Calculated properties

We ran BEEF-vdW on GaBrI₂ (space group Cm, monoclinic) (lattice fixed to that of AlBrI₂) and found that its calculated smallest direct gap is 1.672 eV.

We ran HSEsol on Cu2ZnGeSe3Te (space group Cm) (on the lattice of Cu2CdGeSe3Te) (remark: doubtful) and found that its calculated smallest direct gap is 0.565 eV.

When Ga₃InP₂Sb₂ (space group C2, monoclinic) is calculated with revPBE0, the calculated smallest direct gap is 1.807 eV.

We ran HSE06+D3(BJ) on GaTlSSe (space group R3m, rhombohedral) and found that its calculated smallest direct gap is 0.768 eV.

We ran HSE06 hybrid DFT on Be₂Hg₃Se₅ (space group R3m, rhombohedral) and found that its calculated smallest direct gap is 0.522 eV.

We ran HSE06 hybrid DFT on LiInP (space group P-3m1) and found that its calculated smallest direct gap is 1.304 eV and its hole conductivity effective mass (directional harmonic mean) is 0.224 mₑ.

When Zn₃CdS₃Se (space group R3m, rhombohedral) is calculated with LDA (VWN), the calculated smallest direct gap is 1.028 eV.

We ran RS-DDH on ordered Mg₀.₇₅Hg₀.₂₅O (space group Imm2, orthorhombic) and found that its calculated smallest direct gap is 3.048 eV.

We ran HSE06 hybrid DFT on Al3PAs2 (space group I-4m2) (-1% biaxial strain in the (001) plane) and found that its calculated smallest direct gap is 2.586 eV.

We ran r2SCAN meta-GGA on wurtz-stannite CdCu₂SiSe₄ (+2% [100] uniaxial strain, lateral dimensions fixed) and found that its calculated smallest direct gap is 0.707 eV.

When GaCd₂CuSe₄ (space group I-4, tetragonal) ((110) plane strained biaxially by -1.2%) is calculated with HSE06 hybrid DFT, the calculated smallest direct gap is 1.226 eV, the strain energy is 2.215 meV/atom and the average in-plane normal stress (+ tensile, − compressive) is -1.171 GPa.

We ran HSE06 hybrid DFT on CdRbSbF₆ (space group P312, trigonal) and found that its calculated smallest direct gap is 5.212 eV.

When KMgTeI (space group P3m1) is calculated with HSE06 hybrid DFT, the calculated smallest direct gap is 3.378 eV and the hole conductivity effective mass (directional harmonic mean) is 0.497 mₑ.

We ran TASK on ZnCd₂MgSe₄ (space group P-42m, tetragonal) and found that its calculated smallest direct gap is 2.723 eV.

We ran RS-DDH on Ruddlesden-Popper ZrBa₂O₄ (space group I4/mmm, tetragonal) and found that its calculated smallest direct gap is 5.480 eV.

When ordered CaTe₀.₂Se₀.₈ (space group Immm, orthorhombic) (at 1 GPa) is calculated with HSE06 hybrid DFT, the calculated smallest direct gap is 2.737 eV.

We ran GLLB-SC on MgAg2SnTe4 (space group I-4) (-2.4% uniaxial strain along [100]) and found that its calculated smallest direct gap is 0.994 eV.

We ran r2SCAN meta-GGA on MgK₂GeO₄ (space group I-4, tetragonal) and found that its calculated smallest direct gap is 4.375 eV.

We ran DD-RSH-CAM+SOC on Al₂Mg₂S₃Te₂ (space group P-3m1, trigonal) (at 3 GPa) and found that its calculated smallest direct gap is 4.009 eV.

When Al₅In₂P₃As₄ (space group R3m, rhombohedral) (-3% strain applied along the [0001] axis) is calculated with HSE06 hybrid DFT, the calculated smallest direct gap is 2.271 eV.

When BeTe (F-43m) is measured, the smallest direct gap is 4.1 eV (298 K). We ran rSCAN on zinc-blende BeTe and found that its calculated smallest direct gap is 3.992 eV.

When Al₂Ga₂PAs₃ (space group Cm, monoclinic) is calculated with DFT (PBEsol), the calculated smallest direct gap is 0.896 eV.

We ran HSE06 hybrid DFT on GaZn₂LiS₄ (space group I-42m, tetragonal) (at 10 GPa) and found that its calculated smallest direct gap is 4.211 eV.

When LiSr2NSe (space group P4/mmm) is calculated with CAM-B3LYP, the calculated smallest direct gap is 4.131 eV and the median of the energy distribution of optical transitions is 9.324 eV.

We ran DD-RSH-CAM on CBrN (space group Pmmn, orthorhombic) (at 8 GPa) and found that its calculated smallest direct gap is 7.470 eV.

When Al6NP2As3 (space group P3m1) is calculated with HSEsol, the calculated smallest direct gap is 0.773 eV.

We ran r2SCAN meta-GGA on MgIn2Te4 (space group I-42m) and found that its calculated smallest direct gap is 1.178 eV.

When Ag₂Ba₂S₂Se (space group C2/m, monoclinic) ((001) plane strained biaxially by +1.5%) is calculated with r2SCAN meta-GGA, the calculated smallest direct gap is 1.509 eV.

Experimentally, BiSI (Pnma) has a smallest direct gap of 1.63 eV (room-temperature photoluminescence peak). We ran HSE06+D3 on BiSI (space group P2₁/m, monoclinic) and found that its calculated smallest direct gap is 2.519 eV.

In the lab, Al2GaN3 (alloy, P63mc) shows a band gap of 4.87 eV (film, optical transmittance and reflectance). We ran DSH on Al₂GaN₃ (space group P-3m1, trigonal) (at 4 GPa) and found that its calculated smallest direct gap is 6.323 eV.

When GaIn₃Te₂Se₂ (space group R3m, rhombohedral) is calculated with PBE0+SOC, the calculated smallest direct gap is 0.939 eV.

When MgHgSn2As3P (space group P1) (+1.5% biaxial strain in the (001) plane) is calculated with PBEsol0+SOC, the calculated smallest direct gap is 1.172 eV, the strain energy is 2.905 meV/atom and the average in-plane normal stress (+ tensile, − compressive) is 1.154 GPa.